DFT results

Dy2BiO2 (I4/mmm), at 5 GPa by hybrid DFT (HSE06) => theoretical E_g 0.00 eV [experiment: Dy2BiO2 (ThCr2Si2 type, I4/mmm) at ambient pressure: band gap = 0 eV (a metal, no gap)]
barium titanium selenide (P3m1), +4.5% [0001]/[11-20] shear strain by PBE0 => theoretical E_g 1.88 eV [experiment: unstrained BaTiSe3 (P31c): band gap = 0.2 eV (lowest absorption edge in polarised infrared transmission)]
Au1 F6 Rb1 (R-3m) by optB88-vdW => theoretical E_g 1.74 eV
Ag1 Cu4 Ir3 (Cm), +1% biaxial strain in (001), no Poisson relaxation by hybrid DFT (HSE06) => theoretical E_g 0.00 eV
rhombohedral S (R-3), -2.25% biaxial strain in the (11-20) plane by evGW@r2SCAN => theoretical E_g 4.47 eV [experiment: unstrained S (orthorhombic, Fddd): band gap = 2.6 eV]
FeCu2Au (R-3m), on the lattice of FePd2Au by DFT (PBEsol) => theoretical E_g 0.00 eV
InSnO3 (P-31m), -1.6% biaxial strain in the (0001) plane by hybrid DFT (HSE06) => theoretical E_g 2.33 eV
MgZn3S4 (R3m) by DFT (PBEsol) => theoretical E_g 2.19 eV [experiment: Zn0.75Mg0.25S (alloy, P63mc): band gap = 3.95 eV (film, 300 K, optical transmission)]
Ge1 Pt6 Si2 (Fmmm), +1.6% biaxial strain in (001), no Poisson relaxation by DFT (PBEsol) => theoretical E_g 0.00 eV
Cd2 Mg1 Zn6 (C2/m) by DFT (r2SCAN) => theoretical E_g 0.00 eV
MgCd3Se3Te (Pmm2), -1% biaxial strain in the (001) plane by DFT (PBEsol) => theoretical E_g 0.00 eV
CoCuAuNi2 (P4mm), +1.6% biaxial strain in the (001) plane by DFT (r2SCAN) => theoretical E_g 0.00 eV
Al5 Rh4 Ti1 (P4/mmm) by hybrid DFT (HSE06) => theoretical E_g 0.00 eV
Ag1 Cl2 F4 Fr1 Sn1 (C2), (001) biaxial strain, ε = -0.8% by hybrid DFT (HSE06) => theoretical E_g 4.37 eV
C1 K1 N5 O2 (Cc) by DFT-LDA => theoretical E_g 2.72 eV
Ca1 H6 Ir1 Na1 (P4₂/mmc) by optB88-vdW => theoretical E_g 3.16 eV
gray selenium, +0.75% [0001]/[1-100] shear strain by GLLB-SC => theoretical E_g 2.11 eV [experiment: unstrained Se (P3121): band gap = 1.8 eV (0 K)]
tetragonal strontium tungstate, +4.5% [001]/[100] shear strain by evGW0@PBEsol => theoretical E_g 7.08 eV
Te4 Ti3 (R-3) by r2SCAN+D3(BJ)-ATM => theoretical E_g 0.00 eV
Ruddlesden-Popper Ba₂ZrO₄, +1.5% [001]/[100] shear strain by hybrid DFT (HSE06) => theoretical E_g 4.63 eV
Ba1 P10 Si7 (P1) by hybrid DFT (HSE06) => theoretical E_g 1.38 eV
Al2 Co1 Fe2 Ga2 (Fmmm) by LAK => theoretical E_g 0.00 eV
Ag2 Co2 Ru1 (I4mm) by hybrid DFT (HSE06) => theoretical E_g 0.00 eV
Ga3 In2 N4 Sb1 (R3m) by DFT (r2SCAN) => theoretical E_g 0.00 eV